Computed values

WMoS2Te2 [P3m1] | DFT-LDA (remark: doubtful: it includes the strain energy of another functional's geometry) | formation energy per atom -0.53 eV per atom
orthorhombic ordered Ta₀.₂₅Nb₀.₇₅Bi [Pmm2] | GGA-PBE | formation energy per atom 0.36 eV per atom
InOCl, two-dimensional structure | GGA-PBEsol | formation energy per atom -1.46 eV per atom
orthorhombic Ta₂WMoSi₈ [Cmm2] | SCAN | formation energy per atom -0.35 eV per atom
trigonal GeSi₂ [P3m1] | DFT-LDA | formation energy per atom 0.02 eV per atom
rhombohedral GaAlPSb [R3m] | rVV10 | formation energy per atom -0.24 eV per atom
tetragonal RuCoAl₂ [P4/mmm] | GGA-PBE (remark: doubtful: it includes the strain energy of another functional's geometry) | formation energy per atom -0.61 eV per atom
trigonal NbW₂MoSe₈ [P3m1] | PBE+D3(BJ) | formation energy per atom -0.65 eV per atom
rhombohedral Cr₆PAs₅ [R32] | GGA-PBE (remark: doubtful: it includes the strain energy of another functional's geometry) | formation energy per atom -0.20 eV per atom
orthorhombic ordered W₀.₅Mo₀.₅O₃ [Cmm2] | GGA-PBE | formation energy per atom -2.07 eV per atom
trigonal In₂Ga₃AlP₆ [P3m1] | r²SCAN | formation energy per atom -0.47 eV per atom
monoclinic SnPtTe₄ [C2/m] | PBE+D3(BJ) | formation energy per atom -0.24 eV per atom
tetragonal BNO₄ [I4̄] | SevenNet-0+D3(BJ) (machine-learned potential) | formation energy per atom -0.82 eV per atom
tetragonal Sr₂HfSnO₆ [P4/mmm] | GGA-PBE | formation energy per atom -2.75 eV per atom
rock-salt LaS [Fm3̄m] | GGA-PBEsol | formation energy per atom -2.25 eV per atom [experiment: formation enthalpy = -455 kJ/mol (298 K, thermochemical tables)]
orthorhombic Pb₂SbTaO₆ [Pmm2] | GGA-PBE (remark: doubtful: it includes the strain energy of another functional's geometry) | formation energy per atom -1.65 eV per atom
orthorhombic Ba₂OI₂ [Ibam] | MACE-MPA-0+D3(BJ) (machine-learned potential) | formation energy per atom -2.50 eV per atom
Fe2PtNiB2 [Fmm2] | PET-OMat-S (machine-learned potential) | formation energy per atom -0.17 eV per atom
tetragonal SrFe₂ZrO₆ [P4/mmm] | r²SCAN (remark: doubtful: it includes the strain energy of another functional's geometry) | formation energy per atom -2.18 eV per atom
rhombohedral In₅PAs₂Sb₂ [R3m] | GGA-PBEsol | formation energy per atom -0.12 eV per atom
trigonal Ni₄Cu₃Al₇ [P3m1] | MACE-MPA-0 (machine-learned potential) | formation energy per atom -0.02 eV per atom
Cd2AsI [P-6m2] | GGA-PBEsol | formation energy per atom -0.17 eV per atom
Ti3SeS2 [P-6m2] | GGA-PBE | formation energy per atom -1.35 eV per atom
monoclinic RuPtCu₂Al₈ [C2] | PET-OMat-S (machine-learned potential) (remark: doubtful: it relaxed to a cell whose proportions differ from the given one's by over 8%) | formation energy per atom -0.37 eV per atom
ZnGeO3 [R32] | GGA-PBEsol | formation energy per atom -1.63 eV per atom
cubic K₂AgBiI₆ [Fm3̄m] | PW91 (remark: doubtful: it includes the strain energy of another functional's geometry) | formation energy per atom -0.90 eV per atom
NbTaC [R3m] | GGA-PBE (remark: doubtful: it includes the strain energy of another functional's geometry) | formation energy per atom -0.49 eV per atom
orthorhombic PdPt₂Ni₂ [Imm2] | GGA-PBE (remark: doubtful: it includes the strain energy of another functional's geometry) | formation energy per atom 0.01 eV per atom
cubic Laves phase Pt₂Y | PET-OMat-S (machine-learned potential) | formation energy per atom -1.11 eV per atom
orthorhombic ordered WS₁.₅Te₀.₅ [Imm2] | PBE+D3(BJ) | formation energy per atom -0.70 eV per atom
trigonal ordered Li₉Sn₂.₅Si₁.₅ [P3m1] | GGA-PBE | formation energy per atom -0.31 eV per atom
orthorhombic FePtNi₂ [Pmma] | GGA-PBEsol | formation energy per atom -0.14 eV per atom